Calculated properties

Calculations on Ge5Sb3 (space group Pm-3m) with LDA yield a B_0 of 72 GPa. Calculations on the (010) surface of ruthenium monoboride (space group Immm, #71) (film 9.8 angstroms in thickness) with r²SCAN yield a DOS near E_F (about ±0.2 eV) of 0.460 states/eV per atom. Calculations on ZnMgO2 (space group P-42_1m, #113) with HSE06 yield a computed maximum bandgap in the neighbourhood of the Fermi energy of 3.582 eV and a computed ε(lowest unoccupied) − ε(highest occupied) of 3.582 eV. In the lab, ZnMgO2 (alloy, P63mc) shows a band gap of 4.5 eV (film). Calculations on a neutral Se-on-Ga antisite (site 4 of 4) in Ga4Se3S (space group C2/m) (32-atom cell) with r2SCAN0 (remark: doubtful) yield a computed maximum bandgap in the neighbourhood of the Fermi energy of 1.806 eV.